## Al$_3$PAs$_2$ (Cc, #9)
PBE results
hole mass (harmonic mean over directions): 0.279 m_e

## Ni$_3$Sn (Fm$\bar{3}$m, #225)
LDA results
volume: 12.2 Å³/atom
measured: volume = 13.37 Å³/atom (diffraction)

## ordered RbO$_3$I$_{0.5}$Br$_{0.5}$ (Cm, #8)
MACE-MPA-0 (machine-learned potential) results
lowest optical phonon at the zone centre (negative if imaginary): 45.93 cm⁻¹

## ordered Sr$_{0.5}$Ca$_{0.5}$O (P$\bar{6}$m2, #187), under uniaxial strain of -1% in the [1$\bar{1}$00] direction
rigid-ion Morse (force field) results
energy relative to the unstrained cell: 0.501 meV/atom
uniaxial stress, positive in tension: -1.038 GPa

## rocksalt LaBi
PBE results
density of states within about 0.2 eV of the Fermi level: 0.138 states/eV per atom
shear modulus (Hill average): 26.27 GPa
Young's modulus (Hill average): 66.60 GPa
elastic constant C11: 116.5 GPa
elastic constant C12: 13.41 GPa
elastic constant C44: 16.13 GPa

## MgO (F-43m)
SevenNet-0 (machine-learned potential) results
volume: 12.3 Å³/atom
measured: MgO (Fm-3m): volume = 9.44 Å³/atom (diffraction)

## KLaZrNbO$_6$ (F$\bar{4}$3m, #216), external pressure of 2.5 GPa
PBEsol results
lattice constant a: 8.089 Å
density: 5.750 g/cm³
mean distance to the nearest neighbour: 2.166 Å
shortest distance from La to its first shell of neighbours: 2.860 Å
longest distance from La to its first shell of neighbours: 2.860 Å
change in volume: -1.316 %

## PtCu3Al8 (C2)
PBEsol results
remark: doubtful: it includes the strain energy of another functional's geometry
formation energy: -0.31 eV/atom